Calculated properties

crystal  space group  case  functional  result  experimental value
YHfPtPd  F-43m, No. 216  -  PBEsol  lowest zone-centre optic mode frequency (negative when imaginary) 51.36 cm-1  -
CaPtGaAl2  I4mm, No. 107  -  SCAN+rVV10  formation energy per atom -0.92 eV per atom  -
CaC2-type YC2  -  biaxially strained by +1% in the (001) plane  PET-OMat-S (machine-learned potential)  energy relative to the unstrained structure 2.008 meV per atom; average in-plane stress (tensile positive) 2.313 GPa  -
HfIrCoIn  Imm2  -  r2SCAN  lattice parameter along the a axis 4.515 angstrom; lattice parameter b 4.516 angstrom; lattice parameter c 6.387 angstrom; density 13.88 g/cc; mean distance to the closest neighbouring atom 2.765 angstrom; mean Hf–neighbor distance (8 nearest neighbors) 2.766 angstrom  -
trigonal BaSi2  P-3m1, No. 164  at 6 GPa  OFR2  calculated bandgap 0.00 eV  BaSi2 (orthorhombic, BaSi2 type, Pnma) at ambient pressure: band gap 1.3 eV (300 K, indirect; one of two listed values)
BaN2  C2/c  -  HSE06  volume 18.5 Å³ per atom  volume 18.39 Å³/atom (295 K, diffraction)
CsNaS2  Imm2  -  LDA  volume 33.1 Å³ per atom  -
HfTe  P-6m2  -  PET-OMAD-S (machine-learned potential)  bulk elastic modulus 114 GPa  -